Within r²SCAN+rVV10, C3H4N4 (P2_1/c) is found to have a volume of 9.1 Å³/atom. When C3H4N4 (P21/c) is measured, the volume is 9.98 Å³/atom (295 K, diffraction). Within DFT (r2SCAN), LaCuAlSi2 (I-4m2) is found to have a volume of 18.1 Å³/atom. Mg3HgCl8 (R-3m) was studied in hybrid DFT (HSE06), where its computed least direct gap equals 3.80 eV, its computed band gap with spin-orbit coupling equals 3.75 eV and its computed least direct gap with spin-orbit coupling equals 3.75 eV. Ni2RuRh2 (P-3m1) was studied in DFT (r2SCAN), where its largest spin moment within a sphere equals 0.85 μB. Within hybrid DFT (HSE06), Li2EuGeSeS3 (Cm) is found to have a computed band gap of 2.07 eV. GdBi3V4O16 (C222) was studied in DFT (r2SCAN), where its electron density of states mass equals 8.1 m_e, its effective density of conduction states at 300 K equals 5.7e+20 per cm³, its distance to the next conduction band of its spin equals 0.04 eV, its distance to the conduction bottom of the other spin equals 0.00 eV, its hole mass equals 1.8 m_e and its hole density of states mass equals 3.3 m_e. BaAg2SiS4 (I222) was studied in DFT (r2SCAN), where its elastic constant (C11) equals 106 GPa, its elastic constant (C12) equals 45.6 GPa, its elastic constant (C13) equals 38.0 GPa, its elastic constant (C22) equals 47.7 GPa, its elastic constant (C23) equals 29.9 GPa and its elastic constant (C33) equals 59.1 GPa. Within r²SCAN+rVV10 shifted to the HSE06 gap, Cs2CoPd2Se4 (Fmmm) is found to have a computed onset above band gap of 0.37 eV, an onset of direct absorption at 10 per μm of 2.27 eV, a direct absorption at 589 nm of 0.91 per μm and an efficiency of an ideal solar cell 0.5 μm thick by direct absorption of 18.6 %.